crystal & space group & case & observed & theory & remark & result \\
\hline
VNi$_{15}$Si$_4$ & P4/mmm & - & - & DFT (r2SCAN) & - & V 3d orbital occupancy per atom 3.9; occupied V 3d band center relative to the Fermi level -3.17 eV; Ni 3d orbital occupancy per atom 8.9; occupied Ni 3d band center relative to the Fermi level -2.38 eV; Si 3p orbital occupancy per atom 3.0; occupied Si 3p band center relative to the Fermi level -5.26 eV \\
TmHO & F$\bar{4}$3m & - & - & r2SCAN shifted to the HSE06 gap & 4f levels left out & long-wavelength refractive index 2.03; high-frequency dielectric constant 4.11; n(589 nm) 2.07; Abbe's number 33; threshold energy for direct absorption of 1 per micrometer 5.66 eV; theoretical blueshift of the absorption onset from the bandgap 0.56 eV \\
spinel ZnCr$_2$S$_4$ & Fd$\bar{3}$m & - & density = 4.045 g/cm³ (kalininite, spinel, natural mineral with minor Cu, V and Sb, calculated from X-ray cell), bulk modulus = 96 GPa (300 K, synchrotron powder XRD in a diamond anvil cell with helium) & DFT (r2SCAN) & - & G 47.1 GPa; Young's modulus (Y) 121 GPa; transverse contraction ratio 0.29; density ρ 3.95 g/cm3; bulk modulus (K) 96.2 GPa; universal elastic anisotropy index 0.22 \\
Ca$_3$Ga$_2$Si$_2$ & C2/m & - & - & DFT (r2SCAN) & - & real relative permittivity (n² − k²) at 633 nm 4.1; imaginary dielectric function ε$_2$(633 nm) 14 \\
La$_3$GaBr$_3$ & Pm$\bar{3}$m & - & - & r2SCAN+rVV10 & - & single-crystal elastic constant C11 125 GPa; single-crystal elastic constant C12 10.5 GPa; single-crystal elastic constant C44 14.8 GPa \\
NbFe$_3$ & R$\bar{3}$m & - & - & DFT (r2SCAN) & - & Nb 4d orbital occupancy per atom 4.3; occupied Nb 4d band center relative to the Fermi level -2.64 eV; Fe 3d orbital occupancy per atom 6.8; occupied Fe 3d band center relative to the Fermi level -2.69 eV \\
Cs$_3$Eu$_2$Cl$_7$ & I4/mmm & - & - & r2SCAN+rVV10 & - & Eu–Cl nearest-neighbor distance 2.78 angstrom; Cs–Cl nearest-neighbor distance 3.37 angstrom \\
SrGe(BO3)2 & R-3 & - & - & r2SCAN shifted to the HSE06 gap & - & long-wavelength refractive index 1.71; high-frequency dielectric constant 2.93; n(589 nm) 1.73; Δn(λ → ∞) 0.065; optical birefringence at 589 nm 0.069; Abbe's number 67 \\
K$_2$NaLuP$_2$ & Ibam & - & - & r2SCAN+rVV10 & - & average Bader charge of K 0.76 e; average Bader charge of Na 0.79 e; average Bader charge of Lu 1.66 e; average Bader charge of P -1.98 e \\
Na$_2$TlCrF$_8$ & Cmmm & - & - & r2SCAN+U & - & electron effective mass m$_e$* along the a direction 0.79 mₑ; electron m* (∥ c) 1.2 mₑ; electron mass parallel to the b-axis 1.5 mₑ \\
Ni$_2$Ga & C2/m & - & - & DFT (r2SCAN) & metallic, and in good metals electrons carry most of the heat & ratio of bulk to shear moduli (K/G) 2.48; v$_l$ 5.70 km/s; shear-wave speed c$_s$ 2.92 km/s; average sound speed v$_{avg}$ 3.27 km/s; Debye temp. 433 K; κ$_{min}$ 1.3 W/(m K) \\
Mn$_4$GeAs$_3$ & Pmm2 & - & - & r2SCAN + spin-orbit coupling & - & spin part of the magnetisation 1.18 T \\
ordered LaSb$_{0.25}$As$_{0.75}$ & Pmmm & - & - & r2SCAN+rVV10 & - & E$_{form}$ -1.7 eV/atom \\
ZrRh2 & C2/m & - & - & DFT (r2SCAN) & - & main component V$_{zz}$ of the EFG tensor at Zr 2.24 ×10²¹ V/m²; EFG asymmetry (Zr) 0.28; modulus of the zirconium nuclear quadrupole coupling e²Qq/h 9.51 MHz; highest nuclear quadrupole resonance frequency of zirconium 2.81 MHz \\
KSr$_2$TaO$_5$ & Immm & - & - & DFT (r2SCAN) & - & ratio of bulk to shear moduli (K/G) 2.07; v$_l$ 5.61 km/s; shear-wave speed c$_s$ 3.04 km/s; average sound speed v$_{avg}$ 3.39 km/s; Debye temp. 402 K; κ$_{min}$ 1.0 W/(m K) \\
La$_6$Co$_2$Sn & C2/m & - & - & DFT (r2SCAN) & - & theoretical E$_{gap}$ 0.0 eV \\
Y$_4$AsS$_3$ & Pm$\bar{3}$m & - & - & DFT (r2SCAN) & - & average Bader charge of Y 1.76 e; average Bader charge of As -2.00 e; average Bader charge of S -1.68 e \\
NaSc2PaS6 & R3 & - & - & DFT (r2SCAN) & - & density-of-states mass of conduction electrons 16 mₑ; effective density of states in the conduction band at 300 K 1.6e+21 cm⁻³; energy separation between the two lowest conduction bands 0.07 eV; hole effective mass 2.6 mₑ; hole density-of-states effective mass 5.9 mₑ; effective valence band density of states (300 K) 3.6e+20 cm⁻³ \\
YMgB4 & Pbam & - & - & DFT (r2SCAN) & - & average imaginary part of the interband relative permittivity (800–2500 nm) 11 \\
C$_6$H$_6$BrClKNO$_3$S & P2$_1$/c & - & - & r2SCAN+rVV10 & - & energy offset between the first and second valence bands 0.00 eV \\
IrPtSn$_2$ & P$\bar{3}$m1 & 119Sn Mössbauer effect & - & DFT (r2SCAN) & - & isomer shift (IS) at the Sn site relative to CaSnO$_3$ or SnO$_2$ 1.66 mm/s; Mössbauer quadrupole splitting of tin -0.56 mm/s; main component V$_{zz}$ of the EFG tensor at Sn 6.80 ×10²¹ V/m²; EFG asymmetry (Sn) 0.00 \\
YMgPtZn & F$\bar{4}$3m & - & - & DFT (r2SCAN) & - & average Bader charge of Y 1.65 e; average Bader charge of Mg 1.55 e; average Bader charge of Pt -2.35 e; average Bader charge of Zn -0.85 e \\
TiCrC$_2$ & P6$_3$/mmc & - & - & DFT (r2SCAN) & - & modulus of the chromium nuclear quadrupole coupling e²Qq/h 11.3 MHz; highest nuclear quadrupole resonance frequency of chromium 5.73 MHz; main component V$_{zz}$ of the EFG tensor at C 0.65 ×10²¹ V/m²; EFG asymmetry (C) 0.02 \\
AmTiSiO$_5$ & Cc & - & - & r2SCAN+U & - & main component V$_{zz}$ of the EFG tensor at Ti -5.65 ×10²¹ V/m²; EFG asymmetry (Ti) 0.37; modulus of the titanium nuclear quadrupole coupling e²Qq/h 33.8 MHz; highest nuclear quadrupole resonance frequency of titanium 7.13 MHz; main component V$_{zz}$ of the EFG tensor at Si 0.94 ×10²¹ V/m²; EFG asymmetry (Si) 0.85 \\
Zr$_2$Sn & P4/nmm & - & - & DFT (r2SCAN) & - & Zr 4d partial density of states at the Fermi level per eV per Zr atom 0.77; Sn 5s partial density of states at the Fermi level per eV per Sn atom 0.006; Sn 5p partial density of states at the Fermi level per eV per Sn atom 0.13 \\
Ni6Pt2Ge & C2/m & - & - & DFT (r2SCAN) & - & ρλ along the worst axis 14.2 ×10⁻¹⁶ Ω m²; spin polarization of the current 44 % \\
TaS$_5$ & P2$_1$/m & - & - & r2SCAN+rVV10 & - & compression modulus 34 GPa \\
Cu$_9$(PO$_4$)$_8$ & P$\bar{1}$ & - & - & DFT (r2SCAN) & - & D(E$_F$) 0.14 per eV per atom \\
BaLa$_2$MnN$_4$ & Cmcm & - & - & DFT (r2SCAN) & - & compression modulus 100 GPa \\
KCaIBr$_2$ & Cmcm & - & - & r2SCAN+rVV10 & - & m*$_h$,a 0.46 mₑ; m*$_h$,∥c 3.9 mₑ \\
Ga6Al & P4/nbm & - & - & DFT (r2SCAN) & - & cell volume per atom 19 Å^3/atom \\
Sc$_4$GeS$_3$ & I4/mmm & - & - & DFT (r2SCAN) & - & Sc 3d partial density of states at the Fermi level per eV per Sc atom 0.62; Ge 4s partial density of states at the Fermi level per eV per Ge atom 0.003; Ge 4p partial density of states at the Fermi level per eV per Ge atom 0.13; S 3p partial density of states at the Fermi level per eV per S atom 0.053 \\